Calculated properties

Formula & Space group & Method & Calculated bandgap [eV] & experimental value \\
\hline
MgB2O4 & I4/m & r2SCAN0 & 7.54 & - \\
rosiaite-type PbSb2O6 & - & DFT (LDA) & 1.86 & band gap = 3.54 eV (powder, UV-vis diffuse reflectance) \\
BAl3P2As2 & Cmm2 & rSCAN & 0.94 & - \\
Ca3MgO & Pm-3m & DFT-PBEsol & 0.00 & - \\